Simulation summary

| Compound | Space group | System | Method | Remark | Result | experimental value |
|---|---|---|---|---|---|---|
| SnSb2Te4 | - | Bi substituting for Sb in a sheet, 1 in 8 | r2SCAN | - | calculated widest gap near the Fermi level 0.802 eV; calculated gap between filled and empty levels 0.802 eV | - |
| HfWCN | P3m1 | - | PBEsol | - | elastic constant C13 123.7 GPa; elastic constant C33 800.7 GPa; elastic constant C44 167.1 GPa; Poisson's ratio (Hill average) 0.240; longitudinal speed of sound in a polycrystal 6.286 km/s; transverse speed of sound in a polycrystal 3.678 km/s | - |
| Mo4GaSe4S4 | Cm | neutral V(S) (site 3 of 3), 26-atom host supercell, chemical potentials taken from the elemental phases | PBEsol | - | formation energy 4.12 eV | - |
| In2AlP3 | Imm2 | (010)-oriented surface, 6.1 Å thick film | RPBE | doubtful: it includes the strain energy of another functional's geometry | surface energy 0.57 J/m² | - |
| HfSi3O8 | Immm | - | PBEsol | - | density 5.982 g/cm³; mean distance to the nearest neighbour 1.808 Å; lattice constant a 5.693 Å; lattice constant b 6.037 Å; lattice constant c 6.313 Å; mean distance from Si to its 6 nearest neighbours 1.825 Å | - |
| SiSn | I-4m2 | Ga(Sn) (next to 2 Si and 2 Sn), dopant: Ga, 16.7% | PBEsol | - | lattice constant a 4.093 Å; lattice constant c 18.37 Å; mean distance from the doped site to its 4 nearest neighbours 2.512 Å; change in volume per atom -3.793 % | - |
| TaWSi4 | Cmmm | - | revPBE | doubtful: it includes the strain energy of another functional's geometry | formation energy -0.33 eV per atom | - |
| MoReS4 | C2/m | sheet, 1 layer | PET-OMAD-S (machine-learned potential) | doubtful: it includes the strain energy of another functional's geometry | formation energy -0.68 eV per atom | - |
| RbTiPBr2 | P-6m2 | neutral Cu(i), 35-atom supercell | PBE | - | density of states within about 0.4 eV of the Fermi level 0.317 states/eV per atom | - |
| In2Ga2S3Te | Cm | - | LDA | doubtful: it includes the strain energy of another functional's geometry | formation energy -0.55 eV per atom | - |
| InGaSeTe | Cm | two-dimensional structure, thickness of 3 layers | rev-vdW-DF2 | doubtful | electron affinity 4.88 eV | - |
| TaWS3Se | P3m1 | - | LDA | doubtful | density of states within about 0.4 eV of the Fermi level 0.347 states/eV per atom | - |
| hexagonal-diamond Ge | P63/mmc | (10-11) surface, 7.7 Å film, hydrogen-capped | PBE | - | ionization energy 4.38 eV | - |
| CoNiSi4 | R-3m | neutral Si(Co), 24-atom host supercell, chemical potentials taken from the elemental phases | LAK | doubtful: it includes the strain energy of another functional's geometry | formation energy 3.64 eV | - |
| Mo2CoS4 | C2/m | (001)-oriented surface, 5.4 Å thick film | PBE | - | density of states within about 0.2 eV of the Fermi level 0.951 states/eV per atom | - |
| gamma-Si3N4 | Fd-3m | Al substituting for Si (4-fold site), 1 in 12 | GFN1-xTB (tight binding) | - | calculated widest gap near the Fermi level 3.352 eV; calculated gap between filled and empty levels 0.000 eV | undoped Si3N4 (Fd-3m): band gap = 5.05 eV |
| strontium | - | slab cut parallel to the (10-10) plane, thickness ≈ 7 Å | vdW-DF2 | - | density of states within about 0.2 eV of the Fermi level 0.799 states/eV per atom | - |
| GaAlAs2 | Cm | (010)-oriented surface, 6.0 Å thick film | HSE06@PBE | - | calculated band gap 0.82 eV | - |
| HfZrZn | - | slab cut parallel to the (110) plane, thickness ~9 Å, Mg replacing the outermost Zn atoms | PBEsol | - | work function 4.17 eV | - |
| Ru3RhCo2Al6 | P2/m | - | r2SCAN | - | density of states within about 0.4 eV of the Fermi level 0.436 states/eV per atom | - |
| yellow thallium(I) iodide | - | two-dimensional structure, thickness of 2 layers | LDA | - | ionization energy 5.37 eV | TlI (Cmcm): ionisation energy = 5.6 eV (photoelectric emission) |
| zinc-blende gallium phosphide | F-43m | Pb(Ga), 1/16 substitution | PBEsol | doubtful: it includes the strain energy of another functional's geometry | substitution energy 2.27 eV | - |
| boron nitride | Fmm2 | two-dimensional structure, 1-layer slab | LDA | - | electron affinity 1.57 eV | BN (cubic, F-43m): electron affinity = -0.3 eV |
| SrCaCd4Sb4 | C2/m | - | AM05 | doubtful: it includes the strain energy of another functional's geometry | formation energy -0.46 eV per atom | - |
| germanium disulfide | P4_2/nmc | two-dimensional structure, thickness of 4 layers | PBE+D3(BJ) | - | cleavage energy 0.33 J/m² | - |
| Ge5SiAsP5 | Cm | - | PBE+D3(BJ) | - | calculated smallest direct gap 0.400 eV | - |
| marcasite-type RuSb2 | Pnnm | neutral Ru-on-Sb antisite, under +0.8% of biaxial strain in the (001) plane, 24-atom cell, Ru-rich | r2SCAN | doubtful: it includes the strain energy of another functional's geometry | formation energy 3.15 eV | - |
| Ca4Se3SO12 | Pm | - | PBE | - | mean distance from Se to its 3 nearest neighbours 1.738 Å; mean distance from S to its 3 nearest neighbours 1.561 Å | - |
| B2 NiAl | Pm-3m | (110) surface, 4.1 Å film | PBE | - | work function 4.75 eV | work function = 4.8 eV (single crystal, (110) face) |
| Sb4S3Te3 | C2/m | two-dimensional structure, 1-layer slab | PBE+D3(BJ) | doubtful | hole mass (harmonic mean over directions) 0.927 m_e | - |
| TiAl2 | I4_1/amd | - | PBEsol | - | density of states within about 0.4 eV of the Fermi level 0.439 states/eV per atom | - |
| aluminum nitride | R-3m | +0.8% biaxial strain in the (111) plane | PBEsol | - | lattice constant a 2.875 Å; lattice constant c 7.000 Å | - |